First-principles data

Task: estimate the DD-RSH-CAM with spin-orbit coupling result for Nb2 S11 Tl4 (P-1) (on the r2SCAN+rVV10 structure).
Answer: calculated band gap Eg 2.06 eV

In the lab, AgCd2GaS4 (Pmn21) shows a band gap of 2.15 eV (300 K).
Task: estimate the MS2 result for AgCd2GaS4 (Pmn21).
Answer: calculated band gap Eg 1.43 eV

In the lab, Cd1 Cs1 Se3 Sm1 (Cmcm) shows a band gap of 2.45 eV (single crystal, (001) face).
Q: What does PBEsol-1/2 give for Cd1 Cs1 Se3 Sm1 (Cmcm) (on the r2SCAN+rVV10 structure) (remark: 4f levels left out)?
A: The calculated band gap Eg is 3.41 eV.

Q: What does RPBE give for CuAl2O4 (copper aluminate) (Fd-3m)?
A: The calculated band gap Eg is 0.00 eV.

In the lab, Mg1 Se4 Sn1 Sr1 (orthorhombic) shows a band gap of 1.8 eV.
Q: What does r2SCANh give for Mg1 Se4 Sn1 Sr1 (Fdd2) (on the r2SCAN+rVV10 structure)?
A: The calculated band gap Eg is 2.97 eV.

Q: What does optB88-vdW give for AgTaO3 (R3c)?
A: The calculated band gap Eg is 1.92 eV.

In experiments on Ga4 Se7 Sn1 (Pc), the band gap is 2.55 eV.
Task: estimate the B3LYP result for Ga4 Se7 Sn1 (Pc).
Answer: calculated band gap Eg 2.62 eV

Experiment gives Cs2 Hg1 Se8 Sn3 (P212121) a band gap of 1.96 eV (orthorhombic).
Task: estimate the GLLB-SC result for Cs2 Hg1 Se8 Sn3 (P2_12_12_1) (on the r2SCAN+rVV10 structure).
Answer: calculated band gap Eg 2.17 eV

When Cd1 Cs1 In1 Te3 (C2/c) is measured, the band gap is 1.78 eV (monoclinic).
Q: What does PBEsol-1/2 give for Cd1 Cs1 In1 Te3 (C2/c) (on the r2SCAN+rVV10 structure)?
A: The calculated band gap Eg is 2.17 eV.

When BaS (Fm-3m) is measured, the band gap is 3.81 eV (NaCl type, single crystal, 2 K, indirect, X conduction band to Γ valence band).
Task: estimate the G0W0@r2SCAN, plus r2SCAN's shift by spin-orbit coupling result for NaCl-type barium sulfide (on the r2SCAN+rVV10 structure).
Answer: calculated band gap Eg 3.83 eV

In experiments on Ag1 Bi1 P2 S6 (P-1), the band gap is 1.7 eV (powder, 295 K, diffuse reflectance).
Task: estimate the B3LYP result for Ag1 Bi1 P2 S6 (P-1) (remark: it relaxed far from the starting structure).
Answer: calculated band gap Eg 2.66 eV

Q: What does DD-RSH-CAM with spin-orbit coupling give for Tl4Ta2S11 (P-1) (on the r2SCAN+rVV10 structure)?
A: The calculated band gap Eg is 2.37 eV.

Experimentally, I (Cmce) has a band gap of 1.35 eV (electrical and photoconductivity measurements).
Q: What does r2SCAN+rVV10, corrected for spin-orbit coupling give for orthorhombic iodine (Cmce)?
A: The calculated band gap Eg is 0.94 eV.

Q: What does HSE06+D3 give for MnSiO3 (manganese metasilicate) (P2_1/c) (remark: D3 may have made this false)?
A: The calculated band gap Eg is 4.26 eV.

Experiment gives NiS2 (Pa-3) a band gap of 0.3 eV (cubic pyrite, 300 K, optical studies).
Task: estimate the G0W0@r2SCAN result for pyrite-type NiS2 (Pa-3) (on the r2SCAN structure).
Answer: calculated band gap Eg 1.04 eV

As measured, ZnSb (Pbca) has a band gap of 0.48 eV (single crystal, 3e+17 carriers per cm³, 298 K, indirect, p-type, approximate, optical absorption edge).
Task: estimate the r2SCAN with spin-orbit coupling result for CdSb-type zinc monoantimonide (on the r2SCAN structure).
Answer: calculated band gap Eg 0.34 eV

Experiment gives Ba2 In1 Se5 Y1 (Cmc21) a band gap of 2.31 eV (powder, diffuse reflectance).
Q: What does r2SCAN0 give for Ba2 In1 Se5 Y1 (Cmc2_1)?
A: The calculated band gap Eg is 3.06 eV.

In experiments on CsInCl3 (I4/m), the optical gap is 3.0 eV (charge-ordered distorted double perovskite, 300 K, optical absorbance).
Q: What does PBE0 give for CsInCl3 (I4/m) (on the r2SCAN+rVV10 structure)?
A: The calculated band gap Eg is 3.23 eV.

Task: estimate the DD-RSH-CAM with spin-orbit coupling result for K1 Sb1 Se2 (P-1) (on the r2SCAN+rVV10 structure).
Answer: calculated band gap Eg 2.38 eV

Q: What does QSGW with the vertex give for La2O2Te (lanthanum oxytelluride) (I4/mmm) (on the r2SCAN structure)?
A: The calculated band gap Eg is 3.28 eV.

Experiment gives GaAs (F-43m) a band gap of 1.43 eV (sphalerite, at Γ).
Q: What does RPBE give for GaAs (gallium arsenide)?
A: The calculated band gap Eg is 0.06 eV.

Task: estimate the HSE06 hybrid DFT result for CuFeSe2 (copper iron selenide) (P-42m) (on the r2SCAN structure).
Answer: calculated band gap Eg 1.54 eV

Experiment gives Ba0.6Sr0.4TiO3 (alloy, Pm-3m) an optical gap of 3.1 eV (ceramic, UV-vis absorption).
Q: What does HISS give for Ba3 O15 Sr2 Ti5 (C2/m) (on the r2SCAN structure)?
A: The calculated band gap Eg is 3.96 eV.

Q: What does HSE06+D3 give for Ba2 O11 Te2 V2 (P2_1/m)?
A: The calculated band gap Eg is 4.60 eV.

Task: estimate the HSE06 with spin-orbit coupling result for half-Heusler YNiSb (on the r2SCAN structure).
Answer: calculated band gap Eg 0.38 eV

In the lab, Ag2 K1 P1 S4 (I-42m) shows a band gap of 2.92 eV (powder, optical absorption edge).
Q: What does PBE0 give for Ag2 K1 P1 S4 (I-42m) (on the r2SCAN structure)?
A: The calculated band gap Eg is 2.95 eV.

As measured, Ba2 Gd1 In1 Se5 (Cmc21) has a band gap of 2.24 eV (diffuse reflectance).
Task: estimate the DFT (PBEsol) result for Ba2 Gd1 In1 Se5 (Cmc2_1).
Answer: calculated band gap Eg 1.06 eV

Task: estimate the DFT-LDA result for LaVI5O16 (P21/c).
Answer: calculated band gap Eg 0.24 eV

When Ba3 Ge1 S5 (Pnma) is measured, the band gap is 3.0 eV (orthorhombic, single crystal).
Q: What does r2SCAN0 give for Ba3 Ge1 S5 (Pnma) (on the r2SCAN+rVV10 structure)?
A: The calculated band gap Eg is 4.12 eV.

Experiment gives Cs2 Se8 Sn3 Zn1 (P212121) a band gap of 2.12 eV (orthorhombic).
Task: estimate the r2SCAN, corrected for spin-orbit coupling result for Cs2 Se8 Sn3 Zn1 (P2_12_12_1).
Answer: calculated band gap Eg 1.61 eV

Task: estimate the G0W0@r2SCAN result for Bi2O2Se (bismuth oxyselenide) (I4/mmm) (on the r2SCAN structure).
Answer: calculated band gap Eg 1.20 eV

In the lab, Cs3Sb2Br9 (P-3m1) shows an optical gap of 2.66 eV (powder, exciton absorption peak).
Task: estimate the PBEsol-1/2 result for Cs3Sb2Br9 (P-3m1) (on the r2SCAN+rVV10 structure).
Answer: calculated band gap Eg 2.88 eV